InGaS3(11-20) surface (space group R3c, no. 161), thickness t = 6.4 Å / r²SCAN / calculated band gap 1.61 eV; vs experiment: bulk InGaS3 (P61): band gap = 2.73 eV (imaging spectroscopic ellipsometry)
In2AlP2Sb(100) surface (space group Imm2, no. 44), thickness t = 10.5 Å / GGA-PBEsol / electron affinity 4.29 eV
Ga2CS (space group R3m, no. 160) / PET-MAD-S 1.6 (machine-learned potential) / lowest optical phonon at the zone centre (negative if imaginary) 108.2 cm⁻¹
hexagonal cadmium sulphide(11-20) surface, thickness t = 6.3 Å / HSE06@PBE / electron affinity 3.90 eV; vs experiment: CdS (P63mc): electron affinity = 4.5 eV (approximate value)
MgZnO2(110) surface (space group P4/mmm, no. 123), thickness t = 8.5 Å / PBE+D4 / electron affinity 3.19 eV
SiH (space group P-3m1, no. 164) / r2SCAN+D3(BJ) / calculated band gap 2.26 eV
sphalerite (zinc sulphide), (110) slab, thickness t = 5.7 Å / r²SCAN / ionization energy 6.23 eV; vs experiment: ionisation energy = 7.5 eV ((110) face, photoemission)
fcc nickel(001) surface, thickness t = 5.2 Å / GGA-PBE / work function 4.92 eV; vs experiment: work function = 5.22 eV ((001) face)
AgNO2 (silver nitrite) (space group Imm2, no. 44), S_N, 1 of 8 replaced / r2SCAN+D3(BJ) / substitution energy -1.79 eV
MgPbSeTe (space group R3m), (11-20) surface, 6.4 Å film / GGA-PBE / ionization energy 4.65 eV
CSi3(11-20) surface (space group P3m1, no. 156), thickness t = 10.1 Å / GGA-PBEsol / work function 4.64 eV
CoFe (space group Imma), (010) surface, 5.9 Å film / GGA-PBE / net magnetic moment 2.23 μB/atom
ScInAlN3 (space group P-3m1, no. 164), O_N (next to 6 In), 1 of 24 replaced / GGA-PBE (remark: doubtful) / net spin moment of the cell 0.189 μB / largest spin moment on one atom 0.017 μB
Si3Ge2Sn (space group P3m1, no. 156) / PET-OMat-S (machine-learned potential) / bulk modulus 63 GPa
hcp Ir (space group P63/mmc), (11-20) surface, 4.1 Å film / LDA / work function 5.39 eV; vs experiment: Ir (fcc, Fm-3m): work function = 5.03 eV (thermal work function)
AlInO3 (space group P63/mmc), (10-10) surface, 11.4 Å film / r²SCAN / mean distance to the nearest neighbour 1.909 Å / distance between the film's outermost nuclei 10.52 Å / shortest distance between two atoms 1.747 Å
Sn6Ge3Si5 (space group P1, no. 1), Bi_Sn (site 5 of 6), 1 of 12 replaced / MACE-MPA-0 (machine-learned potential) / substitution energy 0.40 eV
Cd3SSe2 (space group Cmc21) / PBEsol+D3 / calculated band gap 0.58 eV
alpha-hafnium nitride bromide, neutral N_Br, 24-atom host supercell / LDA / net spin moment of the cell 1.977 μB / largest spin moment on one atom 1.240 μB
RbAu (rubidium auride) (space group Pm-3m, no. 221), Ba_Rb, 3.7% Ba-doped / r²SCAN / lattice constant a 4.094 Å / mean distance from the doped site to its 8 nearest neighbours 3.325 Å / change in volume per atom -0.419 %
NbZr2TiSi4 (space group Pm, no. 6) / LAK / density of states within about 0.4 eV of the Fermi level 0.386 states/eV per atom
Y3Sc2InN6 (space group Pm, no. 6), neutral V_Y (site 3 of 3), 24-atom host supercell / GGA-PBEsol (remark: doubtful: the moment doesn't fit the electron count, so bands are partly filled on this k-mesh) / net spin moment of the cell 1.617 μB / largest spin moment on one atom 0.262 μB
stishovite (silica), (001) slab, thickness t = 5.4 Å / non-SCC DFTB (tight binding) / surface energy 0.40 J/m2; vs experiment: SiO2 (phase not stated): mean surface energy = 0.287 J/m²
LiAg2, (001) film, about 14 Å thick ({0001} on the underlying hexagonal axes) / GGA-PBEsol / work function 4.06 eV
CdSb-type zinc monoarsenide / HSE06@PBE / calculated band gap 0.92 eV; vs experiment: band gap = 0.9 eV (diffuse reflectance)
Al2PSb (space group Cm, no. 8) / r²SCAN / calculated band gap 1.13 eV
CdI2-type titanium ditelluride, 2D sheet, 3-layer slab / PBE+D3(BJ) / density of states within about 0.2 eV of the Fermi level 0.478 states/eV per atom
Ge (space group P-3m1), Si substituting for Ge, under -2% of biaxial strain in the (0001) plane, 1 in 36 / GGA-PBEsol (remark: doubtful: it includes the strain energy of another functional's geometry) / substitution energy 0.08 eV
Ba7SrZn4S12 (space group Pm, no. 6) / PET-MAD-S 1.6+D3(BJ) (machine-learned potential) / volume 25.9 Å³/atom
Ba2ZrRuO6 (space group C2/m, no. 12) / GGA-PBE / net magnetic moment 0.20 μB/atom
La2ScAlO6 (space group R-3, no. 148), neutral Sc_La, 30-atom host supercell / GGA-PBE (remark: doubtful: the cell, or its vacuum, may be too small for this result) / mean outward shift of the defect site's first shell of neighbours -0.313 Å / largest shift of a host atom 0.321 Å
Mg2TiGeO6 (space group R3, no. 146) / r²SCAN / mean electron effective mass 1.58 m_e